Simulation summary

| crystal | space group | system | functional | remark | result | measured |
|---|---|---|---|---|---|---|
| β-Cu2HgI4 | - | uniaxial strain ε = -1.5% along [001] | LDA | - | calculated smallest direct gap 0.573 eV | Cu2HgI4 (I-42m): band gap 1.96 eV (film, optical measurement) |
| rhombohedral titanium gallium carbide (Ti2GaC) | R3m | - | HSE06 | - | lowest optical phonon at the zone centre (negative if imaginary) 118.2 cm⁻¹ | - |
| Mg3Cd4S5Se2 | R3m | - | PBEsol | - | hole mass (harmonic mean over directions) 0.480 m_e | - |
| rhombohedral K3AgC4N4 | R3c | - | PET-OMat-S (machine-learned potential) | without LO-TO splitting | highest zone-center phonon 2136 cm-1 | - |